DFT results

With r2SCAN meta-GGA, we obtain for Pb$_{2}$FeLu$_{6}$ [P$\bar{6}$2m] a V/N of 25.9 Å³ per atom.
Calculations on InTaS2 [P-6m2] with r2SCAN+rVV10 yield a V/N of 20.5 Å³ per atom.
With HSEsol, we obtain for diindium tritelluride [Imm2] a V/N of 35.2 Å³ per atom. Experimentally, In2Te3 (F-43m) has a volume of 35.18 Å³/atom (diffraction).
With r2SCAN+U, we obtain for MnFeF6 [P21/c] a V/N of 12.9 Å³ per atom.
With r2SCAN+rVV10, we obtain for K3TaS4 [Pnma] a V/N of 28.6 Å³ per atom. When K3TaS4 (Pnma) is measured, the volume is 29.71 Å³/atom (293 K, diffraction).
With r2SCAN+rVV10, we obtain for BiCs$_{4}$Br$_{3}$ [C2/m] a V/N of 41.3 Å³ per atom.
Calculations on Pb$_{2}$TlSm [P4/mmm] with r2SCAN meta-GGA yield a V/N of 28.5 Å³ per atom.
With r2SCAN meta-GGA, we obtain for Ru$_{2}$MgO$_{6}$ [P4$_{2}$/mnm] a V/N of 10.6 Å³ per atom.